Task: estimate the DFT-PBEsol result for RhPd in P4/mmm (on the lattice of RhNi).
Answer: theoretical bandgap energy 0.00 eV

Q: What does HSE12s give for cubic As4CsRbV2 in F-43m?
A: The theoretical bandgap energy is 0.00 eV.

Q: What does r²SCANh give for rhombohedral BiS3Sc in R3c?
A: The theoretical bandgap energy is 2.47 eV.

Q: What does DFT-r2SCAN give for tetragonal GaInLi2O4 in I-4 (pressure: 6 GPa)?
A: The theoretical bandgap energy is 2.94 eV.

Q: What does DFT-HSE06 give for rhombohedral Cd3SeTe3Zn in R3m?
A: The theoretical bandgap energy is 0.98 eV.

Task: estimate the HSE12+SOC result for Cd3Zn2Se2Te3 in Imm2 (+2% biaxial strain in the (010) plane).
Answer: theoretical bandgap energy 1.37 eV

Experimentally, SnTiO3 (R-3) has a band gap of 1.82 eV (powder, diffuse reflectance).
Task: estimate the LC-ωPBE result for SnTiO3 in P21/m.
Answer: theoretical bandgap energy 8.22 eV

Task: estimate the DFT-HSE06 result for tetragonal Cd2Hg2MgSe5 in I-4m2 (-3.6% axial strain along [110] at fixed cross-section).
Answer: theoretical bandgap energy 0.94 eV